Q: What does PET-OMAD-S (machine-learned potential) give for BaSrZn2Sn2 in P-3m1?
A: The average volume per atom is 29 Å3/atom.

Q: What does PET-OMat-S+D3(BJ) (machine-learned potential) give for ZnSb2 in P43212?
A: The average volume per atom is 31 Å3/atom.

Task: estimate the PBEsol result for TaPd8 in I4/mmm.
Answer: average volume per atom 15 Å3/atom

Task: estimate the r2SCAN+rVV10+SOC result for HfTaS2Se2 in C2/m.
Answer: average volume per atom 22 Å3/atom

Task: estimate the PET-MAD-S 1.6 (machine-learned potential) result for CuAg3V4O12 in Immm.
Answer: average volume per atom 10 Å3/atom

Q: What does PBEsol give for SnGe8C in R3m?
A: The average volume per atom is 22 Å3/atom.

Task: estimate the PET-OMat-S (machine-learned potential) result for V4Pd4Ag3Au in C2.
Answer: average volume per atom 15 Å3/atom

Q: What does PBEsol give for IrB in Cmcm?
A: The average volume per atom is 11 Å3/atom.

Task: estimate the PBEsol result for NbAlF5 in C2/m (remark: doubtful: it relaxed to a cell whose proportions differ from the given one's by over 8%).
Answer: average volume per atom 13 Å3/atom

Q: What does PBEsol give for SrPdAuAsSb in P4/nmm?
A: The average volume per atom is 22 Å3/atom.

Q: What does MACE-MPA-0 (machine-learned potential) give for Gadox (Gd2O2S)?
A: The average volume per atom is 17 Å3/atom.
Experimentally, it has a volume of 17.15 Å³/atom (293 K, diffraction).

Task: estimate the r2SCAN result for Zr3C2O in C2/m.
Answer: average volume per atom 13 Å3/atom

Q: What does PBEsol give for Ag12SiGeS2O16 in I-4m2?
A: The average volume per atom is 13 Å3/atom.

Q: What does PET-OMat-S (machine-learned potential) give for Pd5Au2Sb in I4/mmm?
A: The average volume per atom is 17 Å3/atom.

Q: What does PBEsol give for Mg6AuGa in I4/mmm?
A: The average volume per atom is 20 Å3/atom.

Q: What does MACE-MPA-0 (machine-learned potential) give for Mn4AlFeCo2C8 in C2?
A: The average volume per atom is 10 Å3/atom.